DFT (r2SCAN) run on TlTcZr₂ (Fm3̄m, cubic), (110) facet finished: vacuum work function = 4.23 eV
DFT (r2SCAN) run on SnAl₂Au₂ (P3̄m1, trigonal) finished: theoretical density = 9.21 g/cc, decomposition energy ΔE_d (compound minus competing phases) = 117 meV/atom, cohesive energy = 3.66 eV per atom, total density of states (TDOS) at E_F = 0.38 per eV per atom
r2SCAN+rVV10 run on Ag3PS4 (Pmn21), (120) surface finished: surface energy = 0.37 J/m2
DFT (r2SCAN) run on alpha-niobyl phosphate finished: theoretical density = 4.00 g/cc, decomposition energy ΔE_d (compound minus competing phases) = -37 meV/atom, cohesive energy = 6.12 eV per atom
DFT (r2SCAN) run on Ni8Al (I4/mmm) finished: bulk modulus = 211 GPa
DFT (r2SCAN) run on Hf₇BaAsO₁₆ (P1, triclinic), (11̄1) facet finished: surface energy = 1.12 J/m2
DFT (r2SCAN) run on thallium indium disulfide-III finished: high-frequency dielectric constant ε_∞ (r2SCAN) = 8.76 [experimental value: TlInS2 (C2/c): electronic permittivity 6.55 (in the basal plane, 300 K, Wemple-DiDomenico fit to the visible and near-infrared index)]
r2SCAN+rVV10 run on Sr₄Ba₃O₇ (R3̄m, rhombohedral) finished: mean atomic volume = 18.6 Å3/atom
r2SCANh run on Ga₃₆SbN₃₅ (P3m1, trigonal) finished: calculated band-gap energy (incl. SOC) = 1.69 eV, theoretical density = 6.19 g/cc, decomposition energy ΔE_d (compound minus competing phases) = 81 meV/atom
DFT (r2SCAN) run on In₃ZrMg₂ (Cmmm, orthorhombic) finished: mean atomic volume = 21.7 Å3/atom
DFT (r2SCAN) run on AlTi₂HfN (Cmcm, orthorhombic), (130) facet finished: r²SCAN adsorption energy E_ads of molecularly adsorbed H₂O = -0.93 eV
DFT (r2SCAN) run on Zr2V2C3 (C2/m), dilute O solute finished: solution energy of O on the C site = -4.84 eV, enthalpy of solution of O substituting for C at the solubility limit = 0.94 eV, change in supercell volume on replacing one carbon atom with oxygen = -1.7 Å3
DFT (r2SCAN) run on wakefieldite (yttrium orthovanadate) finished: calculated smallest direct gap = 3.34 eV [experimental value: optical gap 4.0 eV (absorption edge, approximate)]
r2SCAN+rVV10 run on In₃BiS₂ (I4/mmm, tetragonal) finished: mean atomic volume = 25.3 Å3/atom
hybrid DFT (HSE06) run on weberite-type TaSm₃O₇ (Cmcm, orthorhombic) (remark: 4f levels left out) finished: calculated smallest direct gap = 5.43 eV
DFT (r2SCAN) run on Ba3Fe3N5 (P-1), neutral N vacancy, N-rich finished: formation enthalpy = 0.39 eV